Computed values

Experimentally, the (10-10) surface of ZnO (P63mc) has an electron affinity of 4.6 eV ((10-10) face).
Task: estimate the GGA-PBE result for a wurtzite zinc(II) oxide(101̄0) slab [P6₃mc] (5.6 Å thick film).
Answer: CBM depth below vacuum 4.50 eV